{"compound": "Ca₄Ge₃Si", "space_group": "Cm", "method": "HSE06", "cell volume per atom [Å³ per atom]": 24.6}
{"compound": "InAl3PAs3", "space_group": "Pmm2", "system": "-2.4% uniaxial strain along [001]", "method": "HSE06", "cell volume per atom [Å³ per atom]": 23.3}
{"compound": "CoPt₃", "space_group": "Cmmm", "method": "PET-OMat-S (machine-learned potential)", "cell volume per atom [Å³ per atom]": 14.7, "experiment": "CoPt3 (Pm-3m): volume 14.06 Å³/atom (diffraction)"}
{"compound": "Se₇Si₂Y₂", "space_group": "C2/m", "method": "PBEsol", "cell volume per atom [Å³ per atom]": 27.4}
{"compound": "Li4Tl2Al2Se3S5", "space_group": "P1", "method": "PBEsol", "cell volume per atom [Å³ per atom]": 22.7}
{"compound": "Ta₃W₅", "space_group": "R32", "method": "MACE-MPA-0 (machine-learned potential)", "cell volume per atom [Å³ per atom]": 16.9}
{"compound": "C₂H₃AuClN", "space_group": "P2₁/m", "system": "at 2 GPa", "method": "HSE06+D3(BJ)", "cell volume per atom [Å³ per atom]": 12.4}
{"compound": "Li₂MoNaO₄", "space_group": "I4̄2m", "method": "r2SCAN", "cell volume per atom [Å³ per atom]": 11.5}
{"compound": "In₃Se₂", "space_group": "R3̄m", "method": "PBEsol", "cell volume per atom [Å³ per atom]": 25.9}
{"compound": "S₃SnTh", "space_group": "P2₁/m", "method": "MACE-MPA-0 (machine-learned potential)", "cell volume per atom [Å³ per atom]": 25.0}
{"compound": "Ir₃Mg₄", "space_group": "R3̄m", "method": "HSE06", "remark": "doubtful: it relaxed to a cell whose proportions differ from the given one's by over 8%", "cell volume per atom [Å³ per atom]": 16.8}
{"compound": "Cu₂GaO₂Se₂Y", "space_group": "P4mm", "method": "r2SCAN", "cell volume per atom [Å³ per atom]": 15.6}
{"compound": "CaBePH", "space_group": "P3m1", "method": "r²SCAN+SOC", "cell volume per atom [Å³ per atom]": 13.6}
{"compound": "TiNi3", "space_group": "Pmmn", "system": "at 15 GPa", "method": "r2SCAN", "cell volume per atom [Å³ per atom]": 10.8, "experiment": "TiNi3 (P63/mmc) at ambient pressure: volume 11.67 Å³/atom (diffraction)"}
{"compound": "pyrite-type As₂Pt", "method": "r2SCAN", "cell volume per atom [Å³ per atom]": 18.1, "experiment": "volume 17.71 Å³/atom (diffraction)"}
{"compound": "CI₂Sc₂", "space_group": "P3̄m1", "method": "rev-vdW-DF2", "cell volume per atom [Å³ per atom]": 22.9}
{"compound": "HfZr3Se8", "space_group": "P-4m2", "method": "r2SCAN", "cell volume per atom [Å³ per atom]": 24.0}
{"compound": "Ni₅Ti", "space_group": "Cmmm", "system": "+0.75% biaxial strain in the (001) plane", "method": "MEAM (force field)", "cell volume per atom [Å³ per atom]": 11.7}
{"compound": "Al₃CuPt₄", "space_group": "P2/m", "method": "vdW-DF-cx", "cell volume per atom [Å³ per atom]": 14.2}
{"compound": "DyPbPt", "space_group": "F4̄3m", "method": "PBEsol", "remark": "not the ground state", "cell volume per atom [Å³ per atom]": 24.7}
{"compound": "CoNbO₆Pb₂", "space_group": "Fm3̄m", "method": "PBEsol", "remark": "doubtful: the cells may be in different spin or electronic states, so their differences needn't come from the stated change", "cell volume per atom [Å³ per atom]": 11.7}
{"compound": "AgO₆ScSr₂", "space_group": "Fm3̄m", "method": "r2SCAN", "cell volume per atom [Å³ per atom]": 12.9}
{"compound": "Bi₂S₃", "space_group": "Pccn", "method": "MACE-MPA-0 (machine-learned potential)", "cell volume per atom [Å³ per atom]": 29.8, "experiment": "Bi2S3 (Pnma): volume 25.35 Å³/atom (diffraction)"}
{"compound": "Al₃Co₂", "space_group": "I4/mmm", "system": "at 4.5 GPa", "method": "TM", "cell volume per atom [Å³ per atom]": 11.7}
{"compound": "CrRu₄", "space_group": "I4/m", "method": "SevenNet-l3i5 (machine-learned potential)", "cell volume per atom [Å³ per atom]": 13.7}
{"compound": "Co₂Pt₅Zr", "space_group": "I4/mmm", "method": "SevenNet-l3i5 (machine-learned potential)", "cell volume per atom [Å³ per atom]": 15.0}
{"compound": "AuIn₄", "space_group": "I4₁/a", "method": "MACE-MPA-0 (machine-learned potential)", "cell volume per atom [Å³ per atom]": 25.6}
{"compound": "CrIr₃", "space_group": "Pm3̄m", "system": "-0.75% uniaxial strain along [111]", "method": "TPSS", "cell volume per atom [Å³ per atom]": 13.7}
{"compound": "Fe4TiSi3", "space_group": "P4/mmm", "method": "PBEsol", "cell volume per atom [Å³ per atom]": 10.7}
{"compound": "BTa", "space_group": "Pnma", "method": "PBEsol", "cell volume per atom [Å³ per atom]": 11.1, "experiment": "BTa (Cmcm): volume 11.21 Å³/atom (diffraction)"}
{"compound": "Pb4Sb6S13", "space_group": "P1", "system": "at 0.5 GPa", "method": "rVV10", "cell volume per atom [Å³ per atom]": 25.7, "experiment": "Pb4Sb6S13 (P1) at ambient pressure: volume 25.01 Å³/atom (diffraction)"}
{"compound": "TaCu", "space_group": "P4/mmm", "method": "r2SCAN", "cell volume per atom [Å³ per atom]": 14.8}